Benchmark for C2H6MnO6 (P21/c)

Volume: calculated: r²SCAN+U+rVV10 9.7 Å³/atom | lab: 10.10 Å³/atom (diffraction)